Calculated properties

Compound  Symmetry  Case  Theory  Remark  Result  lab value
YGa4ScN6  P3m1  same cell size and shape as YGa4AlN6  hybrid DFT (HSE06)  -  calculated minimum direct band gap 3.378 eV  -
NaLi2BrI2  I4/mmm  at a pressure of 2 GPa  DFT (PBEsol)  -  calculated minimum direct band gap 4.257 eV  -
Cu3AsS4  P-43m  (001)-plane biaxial strain: +2.4%  hybrid DFT (HSE06)  doubtful  calculated minimum direct band gap 0.796 eV  unstrained Cu3AsS4 (Pmn21): smallest direct gap 1.44 eV (optical and photocurrent spectra)
GaScIn2N4  C2/m  -  hybrid DFT (HSE06)  -  calculated minimum direct band gap 2.429 eV  -
Zr2SiGeO8  I-4m2  +1% biaxial strain in the (110) plane  DFT (PBEsol)  -  calculated minimum direct band gap 4.737 eV  -
RbNaZn2Sb2  P-3m1  -  hybrid DFT (HSE06)  -  calculated minimum direct band gap 1.268 eV  -
Pb2ZnO2I2  C2/m  -  hybrid DFT (HSE06)  -  calculated minimum direct band gap 3.228 eV  -
YZnPO  R-3m  -  hybrid DFT (HSE06)  -  calculated minimum direct band gap 2.080 eV  -
KNa2CdH5  Immm  -  PBE0-1/3  -  calculated minimum direct band gap 4.221 eV  -
Pb2SnSe2Te  P3m1  -  CAM-B3LYP  doubtful: it relaxed to a cell whose proportions differ from the given one's by over 8%  calculated minimum direct band gap 3.182 eV  -
NaZnAsO4  I-4  +2% axial strain along [100] at fixed cross-section  DFT-LDA  -  calculated minimum direct band gap 3.193 eV  -
β-Ga2O3  C2/m  uniaxial strain ∥ [010]: -2%  PBE0  -  calculated minimum direct band gap 5.007 eV  unstrained Ga2O3 (β, C2/m): smallest direct gap 4.9 eV (ARPES)
layered perovskite Sr2TiO4  -  -  DD-r²SCANH  -  calculated minimum direct band gap 4.478 eV  -
Li2MgZnN2  R3m  -  DSH  -  calculated minimum direct band gap 3.146 eV  -
NaK3ZrSe4  P-43m  -  hybrid DFT (HSE06)  -  calculated minimum direct band gap 2.571 eV  -
Ag2InGaSSe3  P1  -  DFT (PBEsol)  -  calculated minimum direct band gap 0.206 eV  -
zinc-blende InN  -  (110)-plane biaxial strain: -3%  HSE12s  -  calculated minimum direct band gap 0.715 eV; energy difference ΔE with respect to the unstrained lattice 25.98 meV per atom; mean biaxial stress (tension positive) -8.688 GPa  unstrained InN (zincblende, F-43m): band gap 0.61 eV (direct)
K4GaBr5  I4  (001)-plane biaxial strain: +1%  hybrid DFT (HSE06)  -  calculated minimum direct band gap 4.386 eV  -
Sc4TiO8  C2/m  (010)-plane biaxial strain: -1.5%  hybrid DFT (HSE06)  -  calculated minimum direct band gap 4.638 eV; energy difference ΔE with respect to the unstrained lattice 4.725 meV per atom; mean biaxial stress (tension positive) -4.227 GPa  -
LiInSSe  I212121  -  LMBJ  -  calculated minimum direct band gap 3.051 eV  -
Sn2PtS4Se2  C2/m  (100)-plane biaxial strain: +0.5%  DFT (r2SCAN)  -  calculated minimum direct band gap 1.364 eV  -
HfTi3S3Se5  P3m1  -  HSE06+D3(BJ)  doubtful  calculated minimum direct band gap 0.563 eV  -
SnSi3O8  Cmmm  same cell size and shape as GeSi3O8  hybrid DFT (HSE06)  -  calculated minimum direct band gap 6.698 eV  -
Cd3ZnO4  I4/mmm  -  DFT (r2SCAN)  doubtful: the gap is so narrow that the bands may be crossed or inverted  calculated minimum direct band gap 1.556 eV  Cd3ZnO4 (alloy, Fm-3m): optical gap 2.8 eV